Calculated properties

InScPI in P4mm
functional: rev-vdW-DF2
volume: 30 Å³ per atom

ordered Hf₀.₂₅Ti₀.₇₅O₂ in Imm2
functional: GFN1-xTB (tight binding)
volume: 10 Å³ per atom

SnSi₂Ge₃ in P3m1, +2.4% axial strain in the [1-100] direction
functional: PET-OMAD-S (machine-learned potential)
volume: 24 Å³ per atom

PbSnTe₂ in P4/mmm, +0.8% axial strain in the [001] direction
functional: WC
volume: 32 Å³ per atom

Cs₃CuF₅ in P4/mbm
functional: DFT-r2SCAN
volume: 22 Å³ per atom

NaSn2As2 in R-3m, +1.2% uniaxial strain along [1-100]
functional: DFT-PBEsol
volume: 25 Å³ per atom
measured: unstrained NaSn2As2 (R-3m): volume = 25.55 Å³/atom (diffraction)

PbCuO₂ in P4/nmm
functional: rev-vdW-DF2
volume: 16 Å³ per atom

ordered AlAs₀.₅Sb₀.₅ in R3m, -1.5% biaxial strain parallel to (0001)
functional: DFT-PBE
volume: 26 Å³ per atom

BaZrAl8 in C2/m
functional: DFT-r2SCAN
volume: 21 Å³ per atom

MnFe in Pm-3m
functional: DFT-PBE
volume: 11 Å³ per atom

InGa2N3 in Cm, -1% uniaxial strain along [010]
functional: DFT-PBEsol
volume: 13 Å³ per atom

MgSiNSb in P3m1, -2% axial strain in the [0001] direction
functional: SevenNet-0+D3(BJ) (machine-learned potential)
remark: doubtful: it relaxed to a cell whose proportions differ from the given one's by over 8%
volume: 19 Å³ per atom

Ti₂Ru₄RhAl₃ in P4mm
functional: PET-OMAD-S (machine-learned potential)
volume: 14 Å³ per atom

PbBi in P4/mmm
functional: PET-OMAD-S (machine-learned potential)
volume: 30 Å³ per atom

BaK₂S₂ in P-3m1
functional: DFT-PBE
volume: 33 Å³ per atom

Mg₆S₃Se₂Te in P3m1
functional: PET-MAD-S 1.6 (machine-learned potential)
volume: 26 Å³ per atom

zinc-blende ZnS in F-43m, +1% biaxial strain in the (111) plane
functional: Stillinger-Weber (force field)
volume: 20 Å³ per atom
measured: unstrained ZnS (F-43m): volume = 19.78 Å³/atom (diffraction)

ordered Mg₀.₂₅Cd₀.₅Zn₀.₂₅S in R3m
functional: DFT (LDA)
volume: 22 Å³ per atom

VNbO₄ in Cmmm, -1% axial strain in the [100] direction
functional: DFT-PBEsol
volume: 11 Å³ per atom

In3GaP4 in R3m
functional: DFT-PBEsol
volume: 24 Å³ per atom

CoZnO₂ in P3m1, ferromagnetic
functional: PBE+U
volume: 12 Å³ per atom

Ga2AlAs3 in P63mc
functional: MACE-MPA-0 (machine-learned potential)
volume: 24 Å³ per atom

ordered WS₁.₅Se₀.₅ in P3m1
functional: PET-OMat-S+D3(BJ) (machine-learned potential)
volume: 18 Å³ per atom

Al in I4/mmm
functional: DFT-PBEsol
remark: doubtful
volume: 18 Å³ per atom
measured: Al (Fm-3m): volume = 16.60 Å³/atom (diffraction)

W₃Ni₂Al₄ in C222, under 5 GPa
functional: DFT-PBEsol
volume: 14 Å³ per atom

Si₂CGe in R3m
functional: DFT-r2SCAN
volume: 15 Å³ per atom

Cr₂In in I4/mmm
functional: DFT-r2SCAN
volume: 14 Å³ per atom

TaNbW5Mo in R3m
functional: DFT-PBEsol
volume: 16 Å³ per atom

ZnSiSb₂ in R3m
functional: DFT-PBEsol
volume: 27 Å³ per atom

ordered Hg₀.₅Zn₀.₅S in R3m
functional: PET-OMat-S (machine-learned potential)
volume: 23 Å³ per atom

FeCuSi₂ in Pmn2₁
functional: PET-OMat-S (machine-learned potential)
remark: doubtful: it relaxed to a cell whose proportions differ from the given one's by over 8%
volume: 12 Å³ per atom

Ca₂CuO₂Cl₂ in I4/mmm
functional: DFT-PBE
volume: 17 Å³ per atom
measured: volume = 15.99 Å³/atom (diffraction)